Simulation summary

GFN1-xTB (tight binding) run on rhombohedral ordered GaP0.4As0.4Sb0.2 [R3m] finished: isotropic shear modulus μ (Hill approximation) = 26.83 GPa, Young's modulus (Voigt–Reuss–Hill average) = 70.14 GPa, elastic stiffness coefficient c11 = 98.50 GPa, elastic stiffness coefficient c12 = 47.40 GPa, elastic stiffness coefficient c13 = 33.85 GPa, elastic stiffness coefficient c33 = 118.4 GPa
rVV10 run on triclinic ordered Ge2Si2H3Cl5 [P-1] finished: isotropic shear modulus μ (Hill approximation) = 5.06 GPa, Young's modulus (Voigt–Reuss–Hill average) = 12.98 GPa, Hill-averaged Poisson ratio = 0.281
PET-MAD-S 1.6 (machine-learned potential) run on triclinic Sr2Te3 [P-1] finished: isotropic shear modulus μ (Hill approximation) = 13.23 GPa, Young's modulus (Voigt–Reuss–Hill average) = 34.92 GPa, Hill-averaged Poisson ratio = 0.320, longitudinal sound speed in the polycrystalline material = 3.186 km/s, polycrystalline shear wave velocity = 1.641 km/s, Debye temperature from elastic constants = 163.1 K
LDA run on tetragonal KBe4As3 [P4/mmm] finished: isotropic shear modulus μ (Hill approximation) = 33.17 GPa, Young's modulus (Voigt–Reuss–Hill average) = 82.32 GPa, elastic stiffness coefficient c11 = 152.3 GPa, elastic stiffness coefficient c12 = 6.75 GPa, elastic stiffness coefficient c13 = 23.31 GPa
GGA-PBEsol run on trigonal CaSiSeO6 [P312] finished: isotropic shear modulus μ (Hill approximation) = 74.56 GPa, Young's modulus (Voigt–Reuss–Hill average) = 188.6 GPa, elastic stiffness coefficient c11 = 329.5 GPa, elastic stiffness coefficient c12 = 118.4 GPa, elastic stiffness coefficient c13 = 58.97 GPa
MACE-MPA-0 (machine-learned potential) run on Lu2Si2O7 [Fd-3m] finished: isotropic shear modulus μ (Hill approximation) = 119.8 GPa, Young's modulus (Voigt–Reuss–Hill average) = 305.1 GPa, elastic stiffness coefficient c11 = 429.6 GPa, elastic stiffness coefficient c12 = 121.3 GPa, elastic stiffness coefficient c44 = 101.1 GPa, Hill-averaged Poisson ratio = 0.273 [experiment: Lu2Si2O7 (C2/m): Young's modulus = 178 GPa]
PET-OMat-S (machine-learned potential) run on rhombohedral Mo6Al7 [R-3m] finished: isotropic shear modulus μ (Hill approximation) = 90.99 GPa, Young's modulus (Voigt–Reuss–Hill average) = 229.8 GPa, elastic stiffness coefficient c11 = 298.8 GPa, elastic stiffness coefficient c12 = 90.22 GPa, elastic stiffness coefficient c13 = 87.63 GPa, elastic stiffness coefficient c33 = 326.5 GPa
WC run on monoclinic MgSn2PbTe4 [P2/m] finished: isotropic shear modulus μ (Hill approximation) = 26.25 GPa, Young's modulus (Voigt–Reuss–Hill average) = 66.68 GPa, Hill-averaged Poisson ratio = 0.270, longitudinal sound speed in the polycrystalline material = 3.565 km/s, polycrystalline shear wave velocity = 2.001 km/s, Debye temperature from elastic constants = 211.0 K